Simulation summary

DFT (r2SCAN) predicts that half-Heusler ZrNiGe (-1.5% biaxial strain in the (001) plane) (remark: without LO-TO splitting) has a highest phonon wavenumber at q = 0 (without LO–TO splitting) of 259 cm^-1.
DFT (r2SCAN) predicts that RbCdP (P4/nmm) (remark: without LO-TO splitting) has a highest phonon wavenumber at q = 0 (without LO–TO splitting) of 247 cm^-1.
GFN1-xTB (tight binding) predicts that ordered Ga₀.₇₅Al₀.₂₅N (#160) (+1.6% uniaxial strain along [11-20], other dimensions held) (remark: without LO-TO splitting) has a highest phonon wavenumber at q = 0 (without LO–TO splitting) of 520 cm^-1.
DFT-PBEsol gives K2 Li2 Se1 Te1 (#99) (-2.4% uniaxial strain along [110]) (remark: without LO-TO splitting) a highest phonon wavenumber at q = 0 (without LO–TO splitting) of 358 cm^-1.
DFT (r2SCAN) predicts that antiperovskite Ti₃InN (+1% biaxial strain in the (001) plane) (remark: without LO-TO splitting) has a highest phonon wavenumber at q = 0 (without LO–TO splitting) of 608 cm^-1.
PET-OMAD-S (machine-learned potential) predicts that Ba2 Cu3 O6 Sr1 (#12) (+2.4% biaxial strain in the (100) plane) (remark: without LO-TO splitting) has a highest phonon wavenumber at q = 0 (without LO–TO splitting) of 404 cm^-1.
DFT-PBEsol predicts that Ca2 Se3 Sr1 (#164) (remark: without LO-TO splitting) has a highest phonon wavenumber at q = 0 (without LO–TO splitting) of 250 cm^-1.
hybrid DFT (HSE06) gives Al1 Ba1 H1 Sn1 (#156) (remark: without LO-TO splitting) a highest phonon wavenumber at q = 0 (without LO–TO splitting) of 1323 cm^-1.
hybrid DFT (HSE06) gives Ag2 Au2 Ba1 Ca1 (#164) (remark: without LO-TO splitting) a highest phonon wavenumber at q = 0 (without LO–TO splitting) of 170 cm^-1.
PET-OMAD-S (machine-learned potential) gives Nb4 Zr1 (#166) (remark: without LO-TO splitting) a highest phonon wavenumber at q = 0 (without LO–TO splitting) of 176 cm^-1.
DFT (r2SCAN) predicts that ordered In₀.₇₅Ga₀.₂₅Sb (#160) (remark: without LO-TO splitting) has a highest phonon wavenumber at q = 0 (without LO–TO splitting) of 207 cm^-1.
DFT-PBEsol gives Hg1 Mg3 Se2 Te2 (#156) (remark: without LO-TO splitting) a highest phonon wavenumber at q = 0 (without LO–TO splitting) of 296 cm^-1.
DFT (r2SCAN) gives As1 Br5 K2 (#5) (on the lattice of K2SbBr5) (remark: without LO-TO splitting) a highest phonon wavenumber at q = 0 (without LO–TO splitting) of 242 cm^-1.
hybrid DFT (HSE06) predicts that ZnRh2In (Fm-3m) (on the lattice of FeRh2In) (remark: without LO-TO splitting) has a highest phonon wavenumber at q = 0 (without LO–TO splitting) of 204 cm^-1.
rVV10 gives B1 YN (remark: without LO-TO splitting) a highest phonon wavenumber at q = 0 (without LO–TO splitting) of 187 cm^-1.
DFT (r2SCAN) gives kesterite-type Cu₂ZnSnSe₄ (-0.5% biaxial strain in the (100) plane) (remark: without LO-TO splitting) a highest phonon wavenumber at q = 0 (without LO–TO splitting) of 226 cm^-1. As measured, unstrained Cu2ZnSnSe4 (I-4) has a highest zone-centre phonon of 236 cm⁻¹ (powder, Raman).